Simulation summary

At the revTPSS level, a V_Ge⁰ center in GeSi3C3Sn (Cm, no. 8) (vs. pure elements, 32 atoms/cell) (remark: doubtful: it includes the strain energy of another functional's geometry) shows a defect formation energy of 1.41 eV. According to MACE-MPA-0 (machine-learned potential), an In_Sn center in ordered Sn0.125Si0.875 (P-43m, no. 215) (1 out of 4) has a substitution energy of 0.45 eV. At the PET-OMat-S+D3(BJ) (machine-learned potential) level, a neutral H interstitial in In3AlGa2P3As3 (P31m) (36-atom cell, from the pure elements) shows a defect formation energy of 1.00 eV. When YTaO4 (P2/c) is measured, the volume is 12.21 Å³/atom (diffraction). According to DFT-PBEsol, M'-YTaO4 (P2/c) has a volume per atom of 12.1 Å³/atom. At the DFT-PBEsol level, the (100) face of Al3PSb2 (Imm2, no. 44) (slab thickness = 10.5 Å) shows an ionisation energy of 5.13 eV. At the DFT-PBE level, Ge substituting for Al (site 3 of 3) in CoAg2Al3 (P3m1) (1 in 12) shows a D(E) averaged from about 0.4 eV below to about 0.4 eV above EF of 0.489 states/eV per atom, a DOS spin polarization near EF of -17.59 %, a total magnetic moment per cell of 2.041 Bohr magnetons and a largest on-site spin moment of 0.530 Bohr magnetons. According to DFT-PBE, Sb substituting for Ge (site 3 of 3) in 6H-GeC (P63mc) (1 in 18) has a computed width of the largest electronic gap close to EF of 1.773 eV and a computed electronic gap between occupied and empty levels of 0.000 eV. According to PBE+D3(BJ), Pt2SSe2Te (P3m1) has a volume per atom of 20.1 Å³/atom. At the DFT-PBE level, W2MoSi6 (Fmmm, no. 69) shows a D(E) averaged from about 0.4 eV below to about 0.4 eV above EF of 0.133 states/eV per atom. According to DFT-PBEsol, the (11-20) face of Ba2N (dibarium nitride) (R-3m, no. 166) (slab thickness = 3.9 Å) has a specific surface energy of 0.23 J m-2. At the GFN1-xTB (tight binding) level, P substituting for Si (site 7 of 8) in GeSi2 (P3m1) (3.12% P) shows a computed electronic gap between occupied and empty levels of 0.000 eV. According to DFT-PBE, a Na_Mg center in SrMgF4 (strontium magnesium fluoride) (Cmc21, no. 36) (1 out of 4) has an a of 4.000 Å, a b of 14.86 Å, a lattice constant c of 5.765 Å, an average distance from the impurity site to the 6 nearest atoms of 2.248 Å and a relative change in mean atomic volume of 2.626 %. According to DFT-PBE, Au2AgPd5In2 (Pm, no. 6) (remark: doubtful: it includes the strain energy of another functional's geometry) has an enthalpy of formation of -0.13 eV atom⁻¹. At the DFT-PBEsol level, a neutral C vacancy (next to 4 Nb and 2 W) in W2Nb2C3 (I4/mmm) (35-atom cell, from the pure elements) shows a defect formation energy of 0.49 eV. According to HSE06@PBE, ordered Ge0.5Si2.5N4 (Pm, no. 6) has a computed VBM–CBM gap of 5.42 eV. At the GLLB-SC level, a 2D sheet of ordered WS0.5Se1.5 (C2/m, no. 12) (1-layer slab) shows an average electron effective mass of 0.33 m0. Measurements on SiC (phase not stated) find a mean surface energy of 2.8 J/m² (ceramic). At the DFT-PBEsol level, the (10-10) face of SiC (silicon carbide) (P63/mmc, no. 194) (slab thickness = 9.9 Å) shows a specific surface energy of 3.31 J m-2. According to rev-vdW-DF2, TiPtSSe3 (C2/m, no. 12) has a D_calc of 6.650 g cm⁻³, an avg. NN distance rNN of 2.435 Å, an a of 24.66 Å, a b of 3.588 Å, a lattice constant c of 5.953 Å and an angle between the a and c axes of the conventional cell of 103.9 °. According to DFT-PBE, HfZr2CN2 (Fmm2) (remark: doubtful: the k-mesh, or the interpolation on it, may be too coarse) has a D(E) averaged from about 0.4 eV below to about 0.4 eV above EF of 0.245 states/eV per atom. At the r²SCAN+rVV10 level, a V_Mo⁰ center in NbMoN2 (P-6m2, no. 187) (calculated in a cell of 36 atoms) shows a D(E) averaged from about 0.4 eV below to about 0.4 eV above EF of 0.193 states/eV per atom. According to DFT-PBEsol, a V_Al⁰ center (site 1 of 3) in ordered In0.25Al0.75N (Cm, no. 8) (calculated in a cell of 32 atoms) (remark: doubtful: the moment doesn't fit the electron count, so bands are partly filled on this k-mesh) has a total magnetic moment per cell of 1.71 Bohr magnetons and a largest on-site spin moment of 0.422 Bohr magnetons. At the DFT-PBE level, RbAsF6 (rubidium hexafluoroarsenate) (R-3, no. 148) shows an enthalpy of formation of -2.43 eV atom⁻¹. According to PET-MAD-S 1.6 (machine-learned potential), a 2D sheet of GeSSe (P21/m, no. 11) (1-layer slab) (remark: doubtful: it includes the strain energy of another functional's geometry) has an enthalpy of formation of -0.20 eV atom⁻¹. At the DFT-r2SCAN level, the (010) face of TaAsO (P21/c, no. 14) (slab thickness = 11.3 Å) shows a work function φ of 4.58 eV.